DFT results

- ZrPt2Si2 [P4/nmm]: GGA-PBEsol computed band gap 0.00 eV
- orthorhombic ordered Mg0.5Zn0.5WN2 [Imm2]: evGW0@r²SCAN computed band gap 1.11 eV
- delafossite PdCoO2 [R-3m], (11-20) surface, 4.2 Å film: GGA-PBEsol computed band gap 0.00 eV [experiment: bulk PdCoO2 (delafossite, R-3m): band gap 0 eV (metallic, no gap)]
- LiCdPSe4 [I-4], (100) surface, 15.4 Å film: LDA computed band gap 1.95 eV
- monoclinic NbCuO3 [P21/c]: r²SCANh computed band gap 1.51 eV [experiment: NbCuO3 (C2/m): band gap 1.89 eV (powder, diffuse reflectance)]
- tetragonal Ir5Ti4Sc(110) surface [P4/mmm], film thickness 8.3 Å: HSEsol computed band gap 0.00 eV
- monoclinic MgO [Cm]: MS0 computed band gap 4.23 eV [experiment: MgO (Fm-3m): band gap 7.8 eV]
- monoclinic Ba4PoI4(001) surface [C2/m], film thickness 10.4 Å: r²SCAN computed band gap 0.00 eV
- Ti2Co2Cu [P4/mbm], (100) surface, 10.0 Å film: r²SCAN+rVV10 computed band gap 0.00 eV
- orthorhombic AlAu2(010) surface [Cmc21], film thickness 4.4 Å: HSE06 computed band gap 0.00 eV [experiment: bulk AlAu2 (phase not stated): band gap 0 eV (metallic, no gap)]
- Sc6Sb3AsSe2 [C2/m], (010) surface, 5.9 Å film: HSE06 computed band gap 0.00 eV
- orthorhombic AlIn2NiIr2Ti3 [Amm2]: BLYP computed band gap 0.00 eV
- SrAg2Zn2 [P4/nmm], (100) surface, 4.5 Å film: BEEF-vdW computed band gap 0.00 eV
- TiMoN2 [P-3m1], (10-10) surface, 9.8 Å film: r²SCAN computed band gap 0.00 eV
- tetragonal AuRu2Y3 [P4/mmm]: HSE06 computed band gap 0.00 eV
- rhombohedral ordered In0.2Al0.8As0.8Sb0.2(11-20) surface [R3m], film thickness 4.1 Å: HISS computed band gap 2.68 eV
- triclinic SnPd8As2(100) surface [P-1], film thickness 8.9 Å: BEEF-vdW computed band gap 0.00 eV
- trigonal AlK2F6(11-20) surface [P-3m1], film thickness 11.2 Å: HISS (remark: doubtful: a missing or small moment may come from starting with too little spin, or none) computed band gap 0.00 eV
- orthorhombic Ga2Te5 [Cmc21]: r²SCANh computed band gap 1.32 eV [experiment: Ga2Te5 (I4/m): smallest direct gap 1.36 eV (film, optical absorption corrected for scattering)]
- NiSi2, (311) thin film, slab thickness of about 15 Å: r²SCAN computed band gap 0.00 eV
- tetragonal PdTiZr(110) surface [P4/mmm], film thickness 9.0 Å: r²SCAN computed band gap 0.00 eV
- rhombohedral Mo4C3(11-20) surface [R3m], film thickness 6.0 Å: LDA computed band gap 0.00 eV
- orthorhombic AlGaNAs [P2221]: r²SCAN computed band gap 0.00 eV
- trigonal Sn2CuPd(11-20) surface [P-3m1], film thickness 6.1 Å: N12 computed band gap 0.00 eV
- In2Ga3N3As2 [Cm], (010) surface, 7.2 Å film: LDA computed band gap 0.85 eV
- monoclinic BiSO3F(010) surface [P21/m], film thickness 14.2 Å: HSE06 computed band gap 4.28 eV
- hexagonal Hg2U(10-10) surface [P6/mmm], film thickness 4.4 Å: WC computed band gap 0.00 eV
- rhombohedral Sn4CuCo(11-20) surface [R-3m], film thickness 8.8 Å: HSE06 computed band gap 0.00 eV
- monoclinic VTiS3 [P21/m]: GGA-PBEsol computed band gap 0.00 eV
- La2FeCoCGe2 [Cm], (010) surface, 6.0 Å film: HSE06 computed band gap 0.00 eV
- orthorhombic Ni3Co4(100) surface [Immm], film thickness 3.6 Å: vdW-DF-cx computed band gap 0.00 eV
- orthorhombic CdBaO2(001) surface [Pnma], film thickness 17.9 Å: r²SCAN-L computed band gap 1.48 eV